* Cu3Au-type HfIr3, at 2 GPa: vdW-DF-cx (remark: without LO-TO splitting) highest zone-center phonon 182 cm-1
* cubic calcium titanate in Pm-3m: DFT-LDA volume 11.0 Å³/atom [expt.: CaTiO3 (Pnma): volume = 11.18 Å³/atom (diffraction)]
* β-cristobalite silica in I-42d, +1.5% biaxial strain in the (100) plane: r²SCAN theoretical smallest direct gap 6.363 eV [expt.: unstrained SiO2 (P42/mnm): optical gap = 8.75 eV (single crystal, 290 K, optical absorption threshold)]
* AlBiTe2 in C2/c: HSE density of states within about 0.4 eV of the Fermi level 0.252 states/eV per atom
* SrPt2ZnAl in I-4m2: MACE-MPA-0 (machine-learned potential) bulk modulus 85 GPa
* gallium arsenide in P42/mnm, +1.2% biaxial strain in the (001) plane: r²SCAN energy relative to the unstrained cell 2.829 meV/atom, mean in-plane stress, positive in tension 1.555 GPa
* Pb4Sn2S2Te3Se in C2: AM05 (remark: doubtful: the cell and its end members may not have kept one structure) energy of mixing from Pb2SnSSe2 and Pb2SnSTe2 in the Imm2 structure 7.735 meV/atom
* NbMoGe4 in C2/m: rev-vdW-DF2 density of states within about 0.2 eV of the Fermi level 0.316 states/eV per atom
* Ca2Ru in Fm-3m: DFT-LDA density of states within about 0.2 eV of the Fermi level 0.863 states/eV per atom, mean Fermi velocity 1.379 10⁵ m/s, shear modulus (Hill average) 19.08 GPa, Young's modulus (Hill average) 50.39 GPa, elastic constant C11 97.80 GPa, elastic constant C12 21.34 GPa
* HfGe2 in Cmcm, -3% biaxial strain in the (010) plane: GGA-PBEsol density of states within about 0.2 eV of the Fermi level 0.299 states/eV per atom, energy relative to the unstrained cell 25.39 meV/atom, mean in-plane stress, positive in tension -8.244 GPa
* silver tetrachloroaluminate in I-4: SG4 theoretical smallest direct gap 3.957 eV
* CaNbP in P4/nmm: OFR2 volume 19.8 Å³/atom
* Cs4I3F in Pm-3m: GGA-PBEsol volume 51.5 Å³/atom
* ordered TiSe0.5S0.5 in Imma: r²SCAN density of states within about 0.2 eV of the Fermi level 0.711 states/eV per atom
* In2AlAs2Sb in Cm: r²SCAN volume 28.5 Å³/atom
* Al4N3P in P-43m, +2.25% biaxial strain in the (001) plane, other dimensions held: GGA-PBEsol energy relative to the unstrained cell 12.88 meV/atom, mean in-plane stress, positive in tension 7.102 GPa
* thortveitite (Sc2Si2O7) in C2/m: SCAN+rVV10 formation energy -3.55 eV/atom
* Cs2Rb3LiF6 in C2: GGA-PBEsol formation energy -2.61 eV/atom
* GeC in P63mc, on the lattice of SiC: r²SCAN theoretical band gap 2.59 eV
* Zr5VC2N4 in P-6m2: PET-OMAD-S (machine-learned potential) shear modulus (Hill average) 130.2 GPa, Young's modulus (Hill average) 329.4 GPa, elastic constant C11 429.7 GPa, elastic constant C12 142.4 GPa, elastic constant C13 116.5 GPa, elastic constant C33 490.9 GPa
* ScNbMoGa in P4mm, +0.5% biaxial strain in the (110) plane: HSE density of states within about 0.2 eV of the Fermi level 0.513 states/eV per atom, mean Fermi velocity 4.170 10⁵ m/s, energy relative to the unstrained cell 0.342 meV/atom, mean in-plane stress, positive in tension 0.666 GPa
* KCuS in P-6m2: DFT-LDA elastic constant C13 19.80 GPa, elastic constant C33 68.28 GPa, elastic constant C44 22.08 GPa, Poisson's ratio (Hill average) 0.254, longitudinal speed of sound in a polycrystal 5.141 km/s, transverse speed of sound in a polycrystal 2.951 km/s
* Pd2AuGaSn in P3m1: SCAN (remark: doubtful: it includes the strain energy of another functional's geometry) formation energy -0.33 eV/atom
* RuPtCuAl in F-43m: N12 (remark: without LO-TO splitting) highest zone-center phonon 286 cm-1
* chromium disilicide in P4/mmm: GGA-PBEsol (remark: not the ground state) lowest optical phonon at the zone centre (negative if imaginary) 208.5 cm⁻¹
* Sc2ZnIn in P4/mmm: GGA-PBEsol elastic Debye temperature 333.6 K
* MgCd2S2Se in Imm2, at 3 GPa: GGA-PBEsol lowest optical phonon at the zone centre (negative if imaginary) 42.90 cm⁻¹
* TiNbCr4 in F-43m: r²SCAN (remark: without LO-TO splitting) highest zone-center phonon 416 cm-1
* RaSrBr4 in R-3m, +1% biaxial strain in the (0001) plane: r²SCAN lattice constant a 5.489 Å, lattice constant c 26.07 Å, density 4.638 g/cm³, mean distance to the nearest neighbour 3.238 Å, shortest distance from Br to its first shell of neighbours 3.144 Å, longest distance from Br to its first shell of neighbours 3.865 Å
* Rh2GeSb in Pmc21: GGA-PBEsol lowest optical phonon at the zone centre (negative if imaginary) 87.37 cm⁻¹, electron-phonon coupling constant λ 0.216, electrons' mean free path at 300 K 12.38 nm
* Nb2Co3Cu in R-3m: HSE (remark: doubtful: the cells may be in different spin or electronic states, so their differences needn't come from the stated change) formation energy 0.40 eV/atom
* TaWV4 in Cmmm: r²SCAN lowest optical phonon at the zone centre (negative if imaginary) 130.0 cm⁻¹